DFT results

| crystal | space group | system | expt. | theory | remark | result |
|---|---|---|---|---|---|---|
| AuLaSe2 | C2/m, No. 12 | ε_biax = -2% in the (001) plane | - | r2SCAN meta-GGA | - | mean atomic volume 29.9 A^3/atom |
| HfPdCuGa2 | I-4m2 | - | - | GGA-PBEsol | - | heat of formation -0.38 eV atom⁻¹ |
| NbNi3 | Pm-3m, No. 221 | - | - | r2SCAN meta-GGA | without LO-TO splitting | highest-frequency Γ mode without LO–TO splitting 241 cm^-1 |
| CGe13 | I-4m2, No. 119 | ε_biax = +2% in the (001) plane | - | r2SCAN meta-GGA | - | length of lattice vector a 3.983 angstrom; unit cell dimension c 38.21 angstrom; calculated density 5.239 g/cm^3; mean nearest-neighbour distance 2.401 angstrom; minimum distance from C to its nearest neighbors 2.235 angstrom; first-shell C bond distance (max.) 2.235 angstrom |
| Ag2GePSr | I4mm, No. 107 | - | - | r2SCAN meta-GGA | - | heat of formation -0.47 eV atom⁻¹ |
| As4BeMgSn2 | I-4, No. 82 | - | - | PET-OMAD-S (machine-learned potential) | - | mean atomic volume 24.6 A^3/atom |
| 2H-S2W | - | +3.6% shear, axes [0001] and [11-20] | unstrained S2W (P63/mmc): smallest direct gap = 1.97 eV (spectroscopic ellipsometry) | HSE06+D3(BJ) | - | calculated direct band gap 2.245 eV |
| S5TeTiV2 | P3m1, No. 156 | - | - | HISS | - | calculated electronic band gap 0.00 eV |
| Sr2AuAl | R3m | - | - | HISS+SOC | - | calculated electronic band gap 0.00 eV |
| CdMg3S2Te3Zn | Cm, No. 8 | ε_biax = -2.4% in the (001) plane | - | r2SCAN meta-GGA | - | mean atomic volume 27.8 A^3/atom |
| As4BaMg2Sr3 | Cm, No. 8 | under uniaxial strain of -0.75% in the [001] direction | - | GGA-PBEsol | - | calculated direct band gap 1.058 eV |
| SrCa3Zn2 | P4mm | - | - | BLYP | without LO-TO splitting | highest-frequency Γ mode without LO–TO splitting 165 cm^-1 |